Computed values

Task: estimate the GGA-PBEsol result for a (001)-oriented surface of palladium monosilicide (PdSi) (Pmmn) (20.0 Å thick layer).
Answer: work function Φ 4.17 eV

Task: estimate the DFT-LDA result for a (100)-oriented surface of Al6VY (I4mm) (4.0 Å thick layer).
Answer: work function Φ 3.97 eV

Task: estimate the r2SCAN meta-GGA result for the (0001) surface of hcp Mn (P63/mmc) (12.0 Å film) (remark: doubtful).
Answer: work function Φ 5.02 eV
Experiment gives Mn (I-43m) a work function of 4.14 eV (contact potential).

Task: estimate the DFT-LDA result for a (100)-oriented surface of Sn3Se2Te (Immm) (6.5 Å thick layer).
Answer: work function Φ 4.59 eV

Task: estimate the GGA-PBE result for the (10-10) surface of RuNi (R-3m) (5.3 Å film).
Answer: work function Φ 4.73 eV

Q: What does r2SCAN meta-GGA give for a (001)-oriented surface of Ni4LuP2 (P42/mnm) (5.3 Å thick layer)?
A: The work function Φ is 4.22 eV.

Task: estimate the vdW-DF-C09 result for a (110)-oriented surface of MgAgAs-type SnAuLu (11.8 Å thick layer).
Answer: work function Φ 3.89 eV

Task: estimate the rev-vdW-DF2 result for a two-dimensional (2D) nanosheet of carbon (C) (R-3m) (N = 3 layers).
Answer: work function Φ 4.46 eV
In the lab, C (graphene, P63/mmc) shows a work function of 4.6 eV (monolayer).